Computed values

Compound & Space group & Case & Theory & Remark & Result & experiment \\
\hline
AuPt$_4$Ti$_5$ & P4/mmm, tetragonal & - & HSE12s & - & density of states within about 0.2 eV of the Fermi level 0.821 states/eV per atom & - \\
TaU$_2$ & I4/mmm, tetragonal & - & r2SCAN+SOC & - & density of states within about 0.2 eV of the Fermi level 2.187 states/eV per atom; mean Fermi velocity 2.064 10⁵ m/s & - \\
Ni$_5$IrTaTi & Pmm2, orthorhombic & (010) plane strained biaxially by -1.5% & r²SCAN & doubtful: the average over energy may be far from the value at the Fermi level itself, and can even change the other way & density of states within about 0.2 eV of the Fermi level 0.299 states/eV per atom & - \\
MnGa4 & Im-3m & +2% biaxial strain in the (110) plane & GGA-PBEsol & not the ground state & density of states within about 0.2 eV of the Fermi level 0.444 states/eV per atom; spin polarisation near the Fermi level 47.33 %; largest spin moment on one atom 0.632 μB; magnetocrystalline anisotropy (positive for an easy axis) 0.002 meV/atom; magnetocrystalline anisotropy per volume (positive for an easy axis) 0.020 MJ/m³; orbital moment of the most magnetic element -0.008 μB & MnGa4 (Im-3m): ordered moment = 0.8 μB (for Mn, at 1.5 K, by neutron powder diffraction, on a polycrystal) \\
WZr$_2$Si$_2$ & P4/mbm, tetragonal & - & vdW-DF3-opt1 & - & density of states within about 0.2 eV of the Fermi level 0.332 states/eV per atom & - \\
PtLiBa & P4/nmm, tetragonal & - & GGA-PBEsol & doubtful & density of states within about 0.2 eV of the Fermi level 0.479 states/eV per atom & - \\
CoSc$_2$As & Amm2, orthorhombic & (010) plane strained biaxially by +1.2% & mBEEF & - & density of states within about 0.2 eV of the Fermi level 0.560 states/eV per atom; mean Fermi velocity 2.043 10⁵ m/s & - \\
CoYGe$_2$ & Cmcm, orthorhombic & - & rMS-RPBEl & - & density of states within about 0.2 eV of the Fermi level 0.456 states/eV per atom & - \\
Al$_3$Co$_2$Ce & P6/mmm, hexagonal & - & r²SCAN & doubtful & density of states within about 0.2 eV of the Fermi level 0.911 states/eV per atom; spin polarisation near the Fermi level -42.12 %; shear modulus (Hill average) 66.52 GPa; Young's modulus (Hill average) 164.7 GPa; elastic constant C11 171.7 GPa; elastic constant C12 70.69 GPa & - \\
Ti3Sn & Cmcm & -4.5% biaxial strain in the (001) plane & GGA-PBEsol & - & density of states within about 0.2 eV of the Fermi level 0.923 states/eV per atom; energy relative to the unstrained cell 60.44 meV/atom; mean in-plane stress, positive in tension -13.53 GPa & - \\
ZrBaAs$_2$ & P6$_3$/mmc, hexagonal & (10$\bar{1}$0) plane strained biaxially by -0.5% & HSE & - & density of states within about 0.2 eV of the Fermi level 0.099 states/eV per atom & - \\
Al$_4$Ba & I4/mmm, tetragonal & - & PBEsol+D3 & - & density of states within about 0.2 eV of the Fermi level 0.267 states/eV per atom & - \\
GeIr2SiSr & I4mm & - & TM & - & density of states within about 0.2 eV of the Fermi level 0.280 states/eV per atom & - \\
HfSTe & R$\bar{3}$m, rhombohedral & at p = 8 GPa & SCAN+rVV10 & - & density of states within about 0.2 eV of the Fermi level 0.248 states/eV per atom & - \\
Ni$_4$Pd$_3$Pt & I4/mmm, tetragonal & (001) plane strained biaxially by +3% & TM & - & density of states within about 0.2 eV of the Fermi level 1.273 states/eV per atom; spin polarisation near the Fermi level -71.91 %; largest spin moment on one atom 0.799 μB & - \\
AlGeSb & P$\bar{3}$m1, trigonal & - & vdW-DF2 & - & density of states within about 0.2 eV of the Fermi level 0.116 states/eV per atom & - \\